Cs3Sb7 [R3m]; HSE06 hybrid DFT; calculated smallest valence-to-conduction band separation at the same k-point 1.18 eV
RbMg₂AlSe₄ [I-42m]; r2SCAN meta-GGA; calculated smallest valence-to-conduction band separation at the same k-point 2.54 eV
Ba(BF₄)₂ [C2/m]; HSE06 hybrid DFT; calculated smallest valence-to-conduction band separation at the same k-point 10.77 eV
Ba₃Zr₂S₇ [Cmcm]; r2SCAN+rVV10; calculated smallest valence-to-conduction band separation at the same k-point 1.17 eV [experiment: Ba3Zr2S7 (P42/mnm): band gap 1.28 eV (single crystal, 295 K, photoluminescence peak)]
Li₃Br₂Cl [P-3m1]; HSE06 hybrid DFT; calculated smallest valence-to-conduction band separation at the same k-point 6.29 eV
alpha-Bi₂Se₃; HSE06 hybrid DFT; calculated smallest valence-to-conduction band separation at the same k-point 0.88 eV [experiment: band gap 0.27 eV (tetradymite, 298 K)]
Ta₃Rh₂IrSn₃ [Imm2]; HSE06 hybrid DFT; calculated smallest valence-to-conduction band separation at the same k-point 1.86 eV
LuAuS₂ [R-3m]; GGA-PBE; calculated smallest valence-to-conduction band separation at the same k-point 2.55 eV
P₂S₁₆ [Cm]; r2SCAN+D4; calculated smallest valence-to-conduction band separation at the same k-point 1.18 eV
Sr₂ZrReO₆ [P2₁/c]; r2SCAN meta-GGA; calculated smallest valence-to-conduction band separation at the same k-point 1.62 eV
ZrNiPb half-Heusler; GGA-PBE; calculated smallest valence-to-conduction band separation at the same k-point 0.94 eV
NaSb [P2₁/c]; HSE06 hybrid DFT; calculated smallest valence-to-conduction band separation at the same k-point 1.09 eV; calculated band gap in the presence of spin-orbit coupling 0.89 eV; density 4.03 g/cm^3; E_compound − E_competing phases -32 meV atom⁻¹ [experiment: band gap 0.8 eV (monoclinic, approximate), band gap 0.82 eV, density 4.03 g/cm³ (X-ray)]
SrAl₂Se₄ [I422]; HSE06 hybrid DFT; calculated smallest valence-to-conduction band separation at the same k-point 4.11 eV
AuS₂I [C2/m]; HSE06 hybrid DFT; calculated smallest valence-to-conduction band separation at the same k-point 1.62 eV
Li₃NbTe₄ [P-43m]; HSE06 hybrid DFT; calculated smallest valence-to-conduction band separation at the same k-point 2.47 eV
CdGeAsP [I212121]; HSE06 hybrid DFT; calculated smallest valence-to-conduction band separation at the same k-point 1.06 eV
tetragonal Zn₂TiO₄; r2SCAN meta-GGA; calculated smallest valence-to-conduction band separation at the same k-point 2.79 eV [experiment: Zn2TiO4 (cubic inverse spinel, Fd-3m): optical gap 3.56 eV (direct Tauc plot, phase assigned within multiphase powder, diffuse reflectance Tauc plot)]
LaB₃O₆ [R3]; HSE06 hybrid DFT; calculated smallest valence-to-conduction band separation at the same k-point 7.34 eV; density 5.11 g/cm^3; E_compound − E_competing phases 30 meV atom⁻¹ [experiment: LaB3O6 (C2/c): density 4.219 g/cm³ (single crystal, calculated from X-ray cell)]
LiCaNiF6 [C2/c]; r2SCAN+U; calculated smallest valence-to-conduction band separation at the same k-point 1.30 eV
Mn₂FeO₆ [P4₂/mnm]; r2SCAN+U; calculated smallest valence-to-conduction band separation at the same k-point 0.12 eV
LiSb(BO₃)₂ [R-3]; r2SCAN meta-GGA; calculated smallest valence-to-conduction band separation at the same k-point 4.71 eV
CsSn [C2/c]; HSE06 hybrid DFT; calculated smallest valence-to-conduction band separation at the same k-point 1.58 eV
SrCdAsH [R-3m]; r2SCANh; calculated smallest valence-to-conduction band separation at the same k-point 1.95 eV; density 5.04 g/cm^3
Na₂CrMn₃P₃ [C2/c]; r2SCAN meta-GGA; calculated smallest valence-to-conduction band separation at the same k-point 0.51 eV